Computed values

| Crystal | Space group | experiment | Method | Result |
|---|---|---|---|---|
| VS | Cmcm | - | DFT-r2SCAN | largest atomic magnetic moment 2.23 Bohr magnetons; μ$_{0M}$ 0.00 T; magnetic energy difference ΔE = E$_{other}$ − E$_{FM}$ (lowest-energy other order) -344 meV per magnetic atom |
| K$_{2}$FeO$_{4}$ (potassium ferrate) | Pnma, #62 | - | r2SCAN+U | volume 16 Å3/atom |
| FeMn$_{3}$Se$_{5}$ | I$\bar{4}$m2, #119 | - | DFT-r2SCAN | calculated band gap 0.0 eV |
| Sn$_{2}$Nb | Fddd, #70 | volume = 22.19 Å³/atom (diffraction) | DFT-PBE | volume 23 Å3/atom |
| EuSiN2 | P2_1/c | - | DFT-PBE | modulus of rigidity 33 GPa; Young's modulus 88 GPa |
| ZnBaOTe | Cmcm, #63 | - | DFT-HSE06 | formation energy -1.7 eV per atom |
| RbNbF$_{6}$ (rubidium hexafluoroniobate) | Fm$\bar{3}$m, #225 | - | DFT-r2SCAN | volume 26 Å3/atom |
| Sc$_{2}$ClF$_{5}$ | Amm2, #38 | - | a learned potential, harmonic, on a structure that the potential relaxed and DFT didn't | minimum optical mode frequency at Γ from a machine-learning force field (MLFF, imaginary modes negative) 91 cm-1; ω$_{max}$(Γ) (MLIP, no LO-TO splitting) 571 cm-1; lowest phonon frequency at cell-doubling wavevectors from a machine-learning potential (negative if imaginary) 10 cm-1; frequency of the most unstable phonon mode with a machine-learned interatomic potential (negative, or 0 if all modes are stable) 0 cm-1; maximum phonon frequency (machine-learning potential) 660 cm-1; mean phonon frequency ⟨ω⟩ (MLIP) 274 cm-1 |
| Ba$_{7}$O$_{12}$ | I4/mmm, #139 | - | derived from G0W0@HSE06 | E$_{g}$(G0W0) − E$_{g}$(HSE06) 1.15 eV |
| MgCaF$_{4}$ | I4$_{1}$/a, #88 | - | DFT-r2SCAN | ε$_{elec}$ from r2SCAN 2.08 |
| WTiN$_{2}$ | P6$_{3}$/mmc, #194 | - | DFT-r2SCAN | magnetic moment 0.0 μB per atom |
| GdVO$_{4}$ (gadolinium vanadate) | I4$_{1}$/amd, #141 | - | DFT-r2SCAN | largest atomic magnetic moment 6.88 Bohr magnetons; μ$_{0M}$ 0.00 T; magnetic energy difference ΔE = E$_{other}$ − E$_{FM}$ (lowest-energy other order) -1 meV per magnetic atom |